First-principles data

PBEsol predicts that LiIrSi2O6 (space group No. 146) (remark: without LO-TO splitting) has a highest phonon wavenumber at q = 0 (without LO–TO splitting) of 779 cm^-1.

mBEEF gives the lanthanum iridium oxide La6IrO12 (space group No. 148) a hole eff. mass (directional harmonic avg.) of 4.447 mₑ and a largest on-site spin moment of 1.578 μ_B.

In experiments on Zr2Si (I4/mcm), the volume is 19.29 Å³/atom (diffraction). PBEsol predicts that the zirconium silicide Zr2Si (space group No. 140) has a volume per atom of 18.8 A^3/atom.

MACE-MPA-0 (machine-learned potential) predicts that Au7AgCuSn3 (space group Imm2) (+1.2% uniaxial strain along [010]) has an energy difference ΔE with respect to the unstrained lattice of 0.233 meV per atom and a σ_uniaxial (tensile > 0) of 0.330 GPa.

HSE06 predicts that Re3Ir (space group Pm-3m) has a volume per atom of 14.2 A^3/atom.

HSE06 predicts that the iron cobalt platinum nitride FeCo2PtN (space group No. 123) (under 6 GPa pressure) has a calculated energy gap of 0.00 eV.

PBEsol predicts that In2ScAl2N5 (space group I-4m2) has a hole eff. mass (directional harmonic avg.) of 0.860 mₑ.

HSE06 predicts that the rubidium magnesium arsenide RbMg4As3 (space group No. 123) has a volume per atom of 26.3 A^3/atom.

PBEsol predicts that Fe2IrCo2NiGa2 (space group No. 115) has a formation enthalpy of -0.22 eV atom⁻¹.

HSE06+BSE predicts that Rb2Na2AuBr2Cl (space group No. 10) has an EB of the lowest-lying direct exciton of 1.172 eV and a spectral position of the lowest-energy bright exciton of 1.839 eV.

PBEsol gives Eu4La4Sb3As (space group No. 38) an electronic DOS in a window of about ±0.4 eV centered on the Fermi energy of 2.652 states/eV per atom, a near-EF spin polarization of 73.64 % and a largest on-site spin moment of 6.920 μ_B.

PET-OMat-S (machine-learned potential) gives intermetallic PdNiIn2 (space group No. 156) a formation enthalpy of 0.06 eV atom⁻¹.

PBEsol+DMFT predicts that mawsonite (Cu6Fe2SnS8) (+1.5% equibiaxial strain in (001)) (remark: not the ground state) has a maximum PM-phase persistent d-shell moment of 2.784 μ_B and a highest instantaneous on-site magnetic moment of the d electrons of 2.970 μ_B.

r2SCAN predicts that Ti4CN3 (space group Cmmm) (+1.6% uniaxial strain along [010]) has a longest center-to-vertex distance in the Ti coordination polyhedron of 2.203 Å and a mean transverse normal strain of -0.283 %.

r2SCAN+D3(BJ) gives CIF3 (space group No. 36) a calculated energy gap of 3.53 eV.

SevenNet-l3i5 (machine-learned potential) gives Zn2SSe (space group No. 156) a bulk modulus B0 of 62 GPa.

PET-OMAD-S+D3(BJ) (machine-learned potential) predicts that monoclinic benzene (C6H6) (space group P21/c) (at 1.5 GPa) (remark: without LO-TO splitting) has a highest phonon wavenumber at q = 0 (without LO–TO splitting) of 3104 cm^-1.

SCAN predicts that a 2D form of MoSSe (remark: doubtful) has an electron affinity of 4.63 eV.

PET-OMat-S (machine-learned potential) gives NiCuSn2 (space group P21/m) a volume per atom of 17.6 A^3/atom.

HSE06 predicts that the vanadium nickel silicide V5NiSi2 (space group No. 115) has a calculated energy gap of 0.00 eV.

HSE06 predicts that K2GeBr3Cl2I (space group Cm) (remark: doubtful: it includes the strain energy of another functional's geometry) has a formation enthalpy of -1.21 eV atom⁻¹.

PBEsol predicts that the lanthanum yttrium copper oxide LaYCu2O4 (space group No. 164) has a bulk modulus B0 of 117 GPa.

PBEsol predicts that intermetallic Hf3Fe2Ni (space group No. 139) has a formation enthalpy of -0.36 eV atom⁻¹.

Experiment gives TiO2 (anatase, I41/amd) a smallest direct gap of 3.5 eV. r2SCAN+SOC predicts that TiO2 (space group Fd-3m) has a calculated direct band gap of 3.746 eV.